r2SCAN+D3(BJ) gives a nanosheet of HfSn2S2Se4 (#12) (1 layer thick) a calculated band gap of 0.69 eV.
HISS+SOC predicts that a (10-10)-oriented Sr3P2 surface (#164) (4.4 Å thin film) has a calculated band gap of 0.00 eV.
HSE12 gives a (110)-oriented Cs5AuBr4 surface (#139) (14.4 Å thin film) a calculated band gap of 3.70 eV.
HSE06 hybrid DFT predicts that Cu2HgSnS4 (I-42m) has a calculated band gap of 0.74 eV. Experiment gives Cu2HgSnS4 (I-42m) an optical gap of 0.9 eV (at an unstated temperature).
vdW-DF-cx gives TaMn4Cd (#216) a calculated band gap of 0.00 eV.
HSE06 hybrid DFT gives NiCuAl2 (#160) a calculated band gap of 0.00 eV.
HSE06 hybrid DFT predicts that a (110)-oriented V3Al surface (#123) (10.8 Å thin film) has a calculated band gap of 0.00 eV. Experimentally, bulk V3Al (phase not stated) has a band gap of 0 eV (a metal, no gap).
r2SCAN meta-GGA predicts that In4Ga2ScAlO12 (P1) has a calculated band gap of 2.28 eV.
r2SCAN meta-GGA predicts that a (10-10)-oriented PdNi5 surface (#164) (6.6 Å thin film) has a calculated band gap of 0.00 eV.
HISS gives V5GaAl2 (#139) a calculated band gap of 0.00 eV.
HISS gives KSr2RuO5 (#71) (remark: not the ground state) a calculated band gap of 2.80 eV.
SG4 gives a (11-20)-oriented SrCaCu2As2 surface (#164) (8.3 Å thin film) a calculated band gap of 0.48 eV.
DFT (PBEsol) gives a (11-20)-oriented MgYCuP2 surface (#156) (12.0 Å thin film) a calculated band gap of 0.54 eV.
HISS predicts that a (010)-oriented InGaAlP3 surface (#9) (5.9 Å thin film) has a calculated band gap of 1.59 eV.
HSE06 hybrid DFT predicts that a (100)-oriented Y4AsTe3 surface (#139) (6.0 Å thin film) has a calculated band gap of 0.00 eV.
HSE06 hybrid DFT predicts that a (10-11)-oriented MgZn2N2 surface (#164) (10.2 Å thin film) has a calculated band gap of 1.22 eV.